Crystal; Symmetry; Case; Method; Remark; Volume [A^3/atom]; expt.
tetragonal PbTiO3; P4mm; -; DFT (LDA); -; 12.0; volume 12.67 Å³/atom (158 K, diffraction)
GdYN2; P-6m2, hexagonal; -; AM05+U; -; 17.3; -
PbZn2SSe2; P-3m1, trigonal; -; PET-OMat-S (machine-learned potential); -; 21.6; -
Ta3W2Al5; P4/mmm, tetragonal; -; DFT (PBEsol); -; 15.9; -
ZrTiN2I2; Pmm2; -0.8% uniaxial strain along [100]; PBE+D3(BJ); -; 22.0; -
ordered YSc0.5Al0.5N2; R-3m, rhombohedral; -; DFT (PBEsol); -; 12.0; -
AlB5P6; Amm2, orthorhombic; -; DFT (LDA); -; 16.4; -
PtPdTe2S2; Pm, monoclinic; -0.8% biaxial strain in the (001) plane; optB88-vdW; -; 22.3; -
ordered Cd0.75Hg0.25Se; Cm, monoclinic; -; DFT (PBEsol); -; 28.3; -
Sc2ZrGeO7; Cmc21, orthorhombic; -; DFT (PBE); -; 12.2; -
BN; P-6m2, hexagonal; -; GFN1-xTB (tight binding); -; 9.3; BN (F-43m): volume 5.91 Å³/atom (diffraction)
TaNbP2; Imm2; -0.8% biaxial strain in the (001) plane; SevenNet-l3i5 (machine-learned potential); -; 15.9; -
NiO; R-3m, rhombohedral; -; DFT (PBEsol); -; 8.7; NiO (Fm-3m): volume 9.11 Å³/atom (diffraction)
CaCu5-type LaCo5; -; -; DFT (PBE); -; 14.5; volume 14.96 Å³/atom (diffraction)
NaAg3Cl4; P-43m, cubic; -; DFT (PBE); -; 28.3; -
ZnAuCu; Imma, orthorhombic; -; DFT (PBE); -; 16.3; -
Mn3Pt3Ni2; P4mm, tetragonal; -; DFT (PBEsol); not the ground state; 13.2; -
Co2HfSi2; I4/mmm, tetragonal; -; DFT (PBEsol); -; 13.0; -
ordered In0.5Ga0.375Al0.125N; Pm, monoclinic; -; GFN1-xTB (tight binding); -; 14.8; -
TaSbO5; Pm, monoclinic; -; PET-OMat-S (machine-learned potential); -; 14.1; -
Au2Pd2SnSb; Pmm2, orthorhombic; -; MACE-MPA-0 (machine-learned potential); doubtful: it relaxed to a cell whose proportions differ from the given one's by over 8%; 22.1; -
NaAgH2O2; Pm, monoclinic; -; MACE-MPA-0 (machine-learned potential); -; 11.9; -
L12 ZrIr3; -; -; optB88-vdW; -; 15.8; volume 15.33 Å³/atom (diffraction)
ordered Hf0.5Ti0.5Ge0.5Si1.5; C2, monoclinic; +2.4% biaxial strain in the (001) plane; PET-MAD-S 1.6 (machine-learned potential); -; 16.1; -
MgZn4S4Se; R3m; +1.5% uniaxial strain along [1-100]; DFT (LDA); -; 20.0; -
ordered SnS1.5Se0.5; Ima2, orthorhombic; +1% biaxial strain in the (001) plane; SevenNet-0 (machine-learned potential); -; 25.7; -
IrPt3Al4; Pm, monoclinic; -; PET-OMat-S (machine-learned potential); -; 15.5; -
B2 DyZn; -; -; DFT (PBE); -; 23.6; -
ordered Sn0.5Ge0.5O2; P21/c, monoclinic; -0.8% biaxial strain in the (001) plane; rigid-ion Morse (force field); -; 9.9; -
ScInN2; R-3m; +1.2% biaxial strain in the (0001) plane; WC; -; 12.2; -
MnS; I-4m2, tetragonal; +2% biaxial strain in the (001) plane; DFT (PBEsol); -; 19.5; unstrained MnS (F-43m): volume 21.95 Å³/atom (diffraction)
CaAl2Si2; P-3m1, trigonal; -; DFT (PBE); -; 21.3; volume 21.11 Å³/atom (diffraction)